With r2SCAN meta-GGA, we obtain for the zinc-blende Si₀.₅Ge₀.₅ (110) surface (H-terminated 7.9 Å slab) a computed minimum direct energy gap of 1.509 eV. Calculations on the rutile-type silicon dioxide (110) surface (14.8 Å slab) with DFT (PBEsol) yield a mean nearest-neighbor separation of 1.741 Å, a slab thickness d between the centres of the outermost atoms of 14.26 Å and a separation of the closest pair of atoms of 1.672 Å. With PET-OMAD-S (machine-learned potential), we obtain for a neutral Si vacancy (site 3 of 3) in Si3Ge2Sn (Imm2) (30-atom cell, from the pure elements) a formation energy E_f of 0.96 eV. Calculations on the ordered Ga₀.₂Al₀.₈P₀.₆As₀.₄ (100) surface (Imm2, #44) (4.0 Å slab) with HSE06@PBE yield a VBM depth below vacuum of 6.25 eV. Calculations on CdPt₃ (Pm-3m, #221) with DFT (PBEsol) yield a formation enthalpy of -0.17 eV atom⁻¹. With DFT (PBEsol), we obtain for the (001) surface of Hf2ZrCN2 (I4/mmm) (13.9 Å film) a density of states within about 0.2 eV of the Fermi energy of 0.260 states/eV per atom. Calculations on the Cr3S4-type tricobalt tetraselenide (001) surface (10.6 Å slab) with DFT (PBEsol) yield a work function of 5.05 eV. With DFT (PBEsol), we obtain for a Ce-on-Ca substitution in CaB₃C₃ (R3m, #160) (1 of 4 replaced) a density of states within about 0.4 eV of the Fermi energy of 0.300 states/eV per atom. Calculations on a Ti-on-Hf substitution in HfZr₂N₃ (Pmmn, #59) (1 of 4 replaced) with DFT (PBE) yield a cell parameter a of 3.217 Å, a b of 4.559 Å, a lattice constant c of 9.686 Å, an average nearest-neighbor distance at the 6-coordinate dopant site of 2.250 Å and an atomic volume change ΔΩ/Ω_0 of -1.187 %. Calculations on the FeSi-type chromium monosilicide (001) surface (4.5 Å slab) with DFT-LDA (remark: doubtful) yield a density of states within about 0.2 eV of the Fermi energy of 0.581 states/eV per atom. With SevenNet-0 (machine-learned potential), we obtain for Pt₂Pd₂Al₃Zn (Fmm2, #42) (remark: doubtful) a cell volume per atom of 14.8 Å3/atom. With DFT (PBE), we obtain for the ordered Mg₀.₅Zn₀.₅O (10-10) surface (R-3m, #166) (3.5 Å slab) (remark: doubtful: it includes the strain energy of another functional's geometry) a surface formation energy of 1.41 J m-2. Calculations on a slab cut parallel to the (110) plane of ordered Sc₀.₅In₀.₅N (slab thickness ca. 9 Å, Miller indices {100} in the underlying cubic lattice, Al substitution at the outermost Sc positions) with DFT (PBE) yield a VBM depth below vacuum of 4.31 eV. With r2SCAN meta-GGA, we obtain for In3Ga5Al2Sb10 (Pm) a formation enthalpy of -0.22 eV atom⁻¹. Calculations on the body-centered cubic thallium metal (111) surface (16.1 Å slab) with DFT (PBEsol) (remark: doubtful: it includes the strain energy of another functional's geometry) yield a surface formation energy of 0.32 J m-2. Experimentally, Tl (phase not stated) has a mean surface energy of 0.562 J/m² (525 to 559 K). With revPBE, we obtain for a Mg-on-Li substitution in lithium cesium molybdate (F-43m, #216) (1 of 4 replaced) a computed largest gap near E_F of 4.257 eV and a computed HOMO-LUMO gap of 0.000 eV. Experiment gives undoped CsLiMoO4 (F-43m) an optical gap of 4.2 eV (single crystal, optical absorption edge). With HSE06 hybrid DFT, we obtain for the vacancy-ordered double perovskite cesium hexachlorotellurate (111) surface (18.1 Å slab) a computed energy gap of 3.56 eV. As measured, bulk Cs2TeCl6 (Fm-3m) has an optical gap of 2.51 eV (powder, optical absorption edge). With rev-vdW-DF2, we obtain for a neutral Mo self-interstitial in ordered W₀.₂₅Mo₀.₇₅S₂ (Pmm2, #25) (supercell size: 24 atoms, reference: pure elements) a formation energy E_f of 2.43 eV. With DFT (PBEsol), we obtain for the TaW₂N₃ (10-10) surface (P-62m, #189) (8.6 Å slab) a mean nearest-neighbor separation of 2.113 Å, a slab thickness d between the centres of the outermost atoms of 6.987 Å and a separation of the closest pair of atoms of 2.033 Å. Calculations on L10 CoNi with DFT-LDA yield a cell volume per atom of 10.0 Å3/atom. With r2SCAN meta-GGA, we obtain for ordered ZnTe₀.₅Se₀.₅ (P-4m2, #115) a cell volume per atom of 25.6 Å3/atom. Calculations on As substituting for Ge in GeSi7 (P-42m) (under -2.25% of biaxial strain in the (001) plane, 1 in 4) with DFT (PBE) (remark: doubtful: it includes the strain energy of another functional's geometry) yield an energy of substitution of 0.28 eV. Calculations on ordered W₀.₅Mo₀.₅SSe (Pm, #6) with SevenNet-l3i5+D3(BJ) (machine-learned potential) (remark: without LO-TO splitting) yield a highest-frequency Γ mode without LO–TO splitting of 415 cm^-1. Calculations on a Zn-on-Ni substitution in dinickel boride (I4/mcm, #140) (1 of 16 replaced) with DFT (PBEsol) yield a density of states within about 0.4 eV of the Fermi energy of 0.583 states/eV per atom.